Crystal; Symmetry; Case; Method; Remark; Result; expt.
Cs2In2(Te4O10)(TeO3)2; No. 2; -; PBE0; -; "cell length a 5.834 Å; cell length b 7.976 Å; length of lattice vector c 11.334 Å; interaxial angle alpha 78.60 °; β 89.71 °; unit cell angle ∠(a, b) 71.92 °"; -
α-ZnMoO4; -; -; HSE06+D3; "D3 may have made this false; of the electrons alone, at long wavelengths"; "refractive index 1.82; birefringence 0.0495"; -
antifluorite Na2O; -; geometry: r2SCAN; AFQMC; -; E_coh 3.06 eV atom⁻¹; cohesive energy = 210.3 kcal/mol (experimental atomization energy per formula unit)
Pb2MnO4; No. 114; -; r2SCAN+U; -; atomic volume 15 Å³ per atom; volume = 14.98 Å³/atom (diffraction)